{"formula": "ordered Zr0.5Ti0.5Se2", "sg": "P2/m", "xc": "HSE", "calculated lowest direct bandgap [eV]": 0.63}
{"formula": "TlHgF2", "sg": "I4/mmm", "xc": "r2SCAN+rVV10", "incompressibility [GPa]": 31}
{"formula": "TaMnFe", "sg": "Cmcm", "xc": "r²SCAN", "formation energy per atom [eV atom⁻¹]": -0.1}
{"formula": "TlAuThTe3", "sg": "Cmcm", "xc": "r2SCAN+rVV10", "mean atomic volume [Å^3/atom]": 32}
{"formula": "fcc Al", "xc": "GGA-PBE", "mean atomic volume [Å^3/atom]": 16, "measured": "volume = 16.60 Å³/atom (diffraction)"}
{"formula": "smithsonite (ZnCO3)", "sg": "R-3c", "xc": "PBE0", "total magnetic moment per atom [μB/atom]": 0.0}
{"formula": "NaMgSb", "sg": "P4/nmm", "xc": "an optimally tuned hybrid (PBE-based, with a spin-orbit correction)", "calculated optimally tuned hybrid-functional separation between the lowest direct gap and the fundamental gap [eV]": 0.14}
{"formula": "BaRh3O6", "sg": "C2/m", "xc": "r2SCAN+rVV10", "remark": "the magnetic order is undecided", "total magnetic moment per atom [μB/atom]": 0.1}